{"compound": "romarchite (SnO)", "experimental value": "formation enthalpy = -1.481 eV/atom (298 K, Barin thermochemical tables)", "method": "r2SCAN+rVV10", "energy of formation [eV per atom]": -1.43}
{"compound": "CuAu-ordered Ga2AsP", "space_group": "P-4m2", "method": "r2SCAN meta-GGA", "energy of formation [eV per atom]": -0.48}
{"compound": "BiPd2Te2", "space_group": "P63/mmc", "method": "r2SCAN meta-GGA", "energy of formation [eV per atom]": -0.33}
{"compound": "Ba7SrW8O32", "space_group": "I-4", "method": "B3LYP", "energy of formation [eV per atom]": -2.91}
{"compound": "Ba2Ga3Ge", "space_group": "Pmm2", "method": "r2SCAN+rVV10", "energy of formation [eV per atom]": -0.64}
{"compound": "Bi15Sc16TcO48", "space_group": "P1", "method": "r2SCAN meta-GGA", "energy of formation [eV per atom]": -2.52}
{"compound": "CuTaO3", "space_group": "R-3c", "method": "r2SCAN meta-GGA", "energy of formation [eV per atom]": -2.24}
{"compound": "Zn2VN3", "space_group": "Cmc21", "method": "r2SCAN meta-GGA", "energy of formation [eV per atom]": -0.59}
{"compound": "NaCu6In6", "space_group": "Immm", "method": "r2SCAN meta-GGA", "energy of formation [eV per atom]": -0.07}
{"compound": "Ba2Cu2ZrSe5", "space_group": "C2/m", "method": "r2SCAN meta-GGA", "energy of formation [eV per atom]": -1.52}
{"compound": "DyZrSb", "space_group": "I4/mmm", "method": "r2SCAN meta-GGA", "energy of formation [eV per atom]": -0.93}
{"compound": "Al2GeTe", "space_group": "I-42d", "method": "r2SCAN meta-GGA", "energy of formation [eV per atom]": -0.27}